Computed values

HSE06 gives a silicon-on-phosphorus substitution (site 2 of 3) in In5GaP6 in P1, no. 1 (1 in 18) a computed widest gap in the density of states around E_F of 1.339 eV and a computed energy separation between the highest filled and lowest empty states of 0.000 eV.
r²SCAN gives a neutral bismuth vacancy in cubic potassium bismuthide in Fm-3m, no. 225 (32-atom cell, K-rich) (remark: doubtful) an energy of formation of 1.34 eV.
PBEsol predicts that a (11-20) slab of RaO (radium oxide) in P63/mmc, no. 194 (7.8 Å film) has a surface energy γ of 0.39 J/m2.
M11 predicts that a niobium-on-vanadium substitution in MgCuVO4 in Cmcm, no. 63 (1 in 6) has a computed widest gap in the density of states around E_F of 8.539 eV and a computed energy separation between the highest filled and lowest empty states of 8.539 eV.
BEEF-vdW gives Ga5N2Sb3 in Cm, no. 8 a density of states within about 0.4 eV of the Fermi energy of 0.155 states/eV per atom.
r2SCAN+D3(BJ) gives Sc4Zn3Si(10-10) surface in R-3m, no. 166 (5.4 Å film) a density of states within about 0.2 eV of the Fermi energy of 0.929 states/eV per atom.
LDA gives BaRh2In(10-10) surface in R-3m, no. 166 (4.0 Å film) a computed band gap of 0.00 eV.
PBEsol predicts that LiNbFeSn in F-43m has an average volume per atom of 14.1 Å³ per atom.
MACE-MPA-0+D3(BJ) (machine-learned potential) gives a neutral gallium antisite on the arsenic site (site 2 of 2) in Ga8As3Sb5 in Amm2, no. 38 (32-atom cell, from the pure elements) an energy of formation of 1.11 eV.
r²SCAN predicts that an indium-on-zirconium substitution in ZrSi2 (zirconium disilicide) in C2/c, no. 15 (1 in 10) has a density of states within about 0.4 eV of the Fermi energy of 0.278 states/eV per atom.
PBEsol gives InAlNSb(11-20) surface in P3m1, no. 156 (5.8 Å film) a density of states within about 0.2 eV of the Fermi energy of 0.114 states/eV per atom.
PBEsol predicts that Hf2Zr2NbN5(110) surface in I4mm, no. 107 (9.0 Å film) has a surface energy γ of 1.59 J/m2.
HSE06 gives the (100) surface of IrRhNi2 in I-4m2 (5.4 Å film) a density of states within about 0.2 eV of the Fermi energy of 0.938 states/eV per atom.
r2SCAN+rVV10 predicts that a neutral chromium vacancy in Sc2MoCr in P4mm, no. 99 (32-atom cell, from the pure elements) has an energy of formation of 1.38 eV.
r2SCAN0 gives an iron-on-cadmium substitution in hexagonal cadmium sulfide (1 in 18) (remark: doubtful) a computed widest gap in the density of states around E_F of 2.974 eV. In the lab, undoped CdS (P63mc) shows a band gap of 2.42 eV.
SOGGA gives Ba2MgSeO6 in Fm-3m, no. 225 (remark: doubtful) an average high-frequency dielectric constant of 4.412 and a long-wavelength refractive index n_∞ averaged over polarisation directions of 2.100.